With PET-OMat-S (machine-learned potential), we obtain for SnSi7Ge8 in P-4m2 (at 6 GPa) a volume of 21.2 Å³ per atom. Calculations on BrIO6Rb2 in Cm with DFT (PBEsol) yield an elastic Debye temperature of 236.6 K. Calculations on SSe2TeZn4 in Ama2 with GLLB-SC yield an electron effective mass of 0.13 electron masses. With DFT (PBE), we obtain for AuInSe2 in P3m1 a calculated band gap of 0.00 eV. With DFT (PBE), we obtain for MgO2Zn in Pm ((010) plane strained biaxially by +2%) a volume of 12.5 Å³ per atom. Calculations on AlGaSb2 in P-4m2 with DFT (PBE) yield a volume of 30.0 Å³ per atom. Calculations on CaCd in Pm-3m (in the SrCd lattice) with RPBE (remark: without LO-TO splitting) yield a highest zone-center phonon of 93 cm⁻¹. Calculations on Co3Cd4 in C2/m with r2SCAN meta-GGA yield a magnetic moment of 0.69 μB per atom. With PET-OMat-S (machine-learned potential), we obtain for AlCdInO4 in Imma ((001) plane strained biaxially by -2.4%) a volume of 12.3 Å³ per atom. With DFT (PBEsol), we obtain for Zr4CN2 in I4/mmm a calculated band gap of 0.00 eV. Calculations on bcc elemental iron with r2SCAN meta-GGA yield a volume of 11.7 Å³ per atom. Measurements on Fe (Im-3m) find a volume of 11.70 Å³/atom (8 K, diffraction). Calculations on Co6NbTi in P4/mmm (+2% [001] uniaxial strain) with DFT (PBEsol) yield a calculated band gap of 0.00 eV.